First-principles data

We ran LDA on SnSi2GeO8 (P1) (remark: doubtful: it relaxed to a cell whose proportions differ from the given one's by over 8%) and found that its V/N is 12.8 Å³ per atom. When Ga2InO6Sc (R3) is calculated with SevenNet-0 (machine-learned potential), the formation energy from the elements is -2.19 eV/atom. When the CoRuSi2V2(100) surface (Pmn2_1) (7.4 Å film) is calculated with MACE-MPA-0 (machine-learned potential), the surface energy is 2.45 J/m². When a neutral vacant Ge site (Va_{Ge}) (site 6 of 7) in Ge7Si3 (P1) (30-atom cell) is calculated with PBE, the computed HOMO-LUMO energy gap ΔE_HL is 0.000 eV. When GePt4Si3 (Pm) is calculated with optB88-vdW (remark: doubtful: it includes the strain energy of another functional's geometry), the formation energy from the elements is -0.54 eV/atom. When AlCu (P4/mmm) is calculated with PET-OMat-S (machine-learned potential), the Hill shear modulus is 38.85 GPa, the polycrystalline Young's modulus (Hill) is 104.4 GPa, the ν_H is 0.344, the longitudinal wave velocity of the polycrystalline aggregate is 5.384 km/s, the S-wave velocity of the polycrystalline material is 2.626 km/s and the Debye characteristic temperature from elastic data is 370.3 K. When AlCu (body-centred orthorhombic) is measured, the Young's modulus is 138 GPa. We ran PBEsol on N-site C (C_{N}) in zirconium mononitride (ZrN) (P-3m1) (1 in 18) and found that its energy of substitution is 2.07 eV. When the (100) surface of CaHfO2Te (I4mm) (7.6 Å film) is calculated with r²SCAN, the VBM depth below vacuum is 3.10 eV. When a neutral Ge antisite on the P site (Ge_{P}) in germanium triphosphide (GeP3) (R-3m) (32-atom cell) is calculated with PBE, the D(E) averaged from about 0.4 eV below to about 0.4 eV above E_F is 0.220 states/eV per atom. When SeTe3Zn4 (Amm2) is calculated with PBEsol, the D_calc is 5.659 g/cm^3, the mean nearest-neighbour distance is 2.539 Å, the lattice constant a is 4.221 Å, the lattice constant b is 8.438 Å, the c is 11.92 Å and the mean bond length at the Te site for 4-fold coordination is 2.613 Å. We ran MACE-MPA-0+D3(BJ) (machine-learned potential) on a neutral vacant N site (Va_{N}) (next to 2 B) in AlB2N2P (Cm) (36-atom cell, from the pure elements) and found that its formation enthalpy is 3.11 eV. We ran PBE on Ga3Ta (I4/mmm) and found that its V/N is 16.1 Å³ per atom. Experiment gives it a volume of 16.05 Å³/atom (diffraction).